{"compound": "TaTiSi2As2", "space_group": "P4mm", "method": "optB88-vdW", "atomic volume [Å^3/atom]": 16.3}
{"compound": "Hf₄Cr", "space_group": "I4/m, no. 87", "system": "at 6 GPa", "method": "SevenNet-0 (machine-learned potential)", "atomic volume [Å^3/atom]": 19.3}
{"compound": "In₄GaAlNP₅", "space_group": "Cm, no. 8", "method": "PET-MAD-S 1.6 (machine-learned potential)", "atomic volume [Å^3/atom]": 22.1}
{"compound": "TaZrCrRu", "space_group": "P4mm, no. 99", "method": "BEEF-vdW", "atomic volume [Å^3/atom]": 16.3}
{"compound": "A15 V₃Pt", "space_group": "Pm-3n, no. 223", "system": "+2.4% biaxial strain in the (001) plane", "method": "MEAM (force field)", "atomic volume [Å^3/atom]": 14.3, "measured": "unstrained V3Pt (Pm-3n): volume 13.95 Å³/atom (diffraction)"}
{"compound": "Ca₂In", "space_group": "I4/mmm, no. 139", "method": "r²SCAN", "atomic volume [Å^3/atom]": 33.3, "measured": "Ca2In (Pnma): volume 32.53 Å³/atom (diffraction)"}
{"compound": "RbPbSbBr₄Cl₂", "space_group": "C2, no. 5", "method": "GGA-PBEsol", "atomic volume [Å^3/atom]": 38.1}
{"compound": "Pb₄AsSbBr₂", "space_group": "P2/m, no. 10", "method": "r²SCAN", "atomic volume [Å^3/atom]": 32.5}